DFT results

HSE06 predicts that rhombohedral BaCaO6Tc2 (space group R32, #155) has a ΔE_f of -2.22 eV atom⁻¹. r²SCAN+U gives LiMnF4 (space group R3) a ΔE_f of -2.72 eV atom⁻¹. r2SCAN predicts that cubic CdNi3S4 (space group Pm-3n, #223) has a ΔE_f of -0.33 eV atom⁻¹. r²SCAN+DMFT on the frontier bands at 600 K gives Ti2O3 (space group Immm) (bands: r2scan, kelvin: 600) an instantaneous local magnetic moment along one axis from DMFT on the frontier bands of 0.98 Bohr magnetons. r²SCAN+U+rVV10 predicts that monoclinic Cl3KTi (space group C2/c, #15) has a volume of 25.4 Å³/atom. r²SCANh gives trigonal O6SrTeTi (space group P312, #149) a volume of 13.8 Å³/atom. PBEsol, on the structure from r²SCAN, of the electrons alone, at long wavelengths gives MgAu(CN)3 (space group P21/m) an index of refraction (GGA-PBEsol) of 1.945 and an optical birefringence from the PBEsol functional of 0.180. r²SCAN+rVV10 predicts that cubic Cs3HPt (space group Pm-3m, #221) has a net spin moment of 0.00 Bohr magnetons per atom. r2SCAN predicts that hexagonal Ca6Hg2Mg (space group P-62m, #189) has a ΔE_f of -0.26 eV atom⁻¹. r²SCAN+D3 gives monoclinic Br3H3OP2 (space group Cm, #8) a theoretical E_gap of 2.20 eV. r²SCANh predicts that CrBO3 (space group R-3c) has a theoretical min. direct gap of 4.10 eV and a density of 4.28 g/cc. PBE gives K2LiYH5 (space group P4/nmm) a net spin moment of 0.00 Bohr magnetons per atom. PBEsol predicts that U2Mo3Si4 (space group P21/c) has a net spin moment of 0.33 Bohr magnetons per atom. r2SCAN predicts that Ag2Cu2O3 (space group I41/amd) has a theoretical min. direct gap of 0.87 eV. In the lab, Ag2Cu2O3 (I41/amd) shows an optical gap of 2.2 eV (direct, RF sputtered film). r²SCAN+rVV10 gives tetragonal CaMnSn (space group P4/nmm, #129) a volume of 24.8 Å³/atom. Experimentally, it has a volume of 25.13 Å³/atom (diffraction). HSE06 predicts that tetragonal yttrium oxychloride has a theoretical E_gap of 6.44 eV.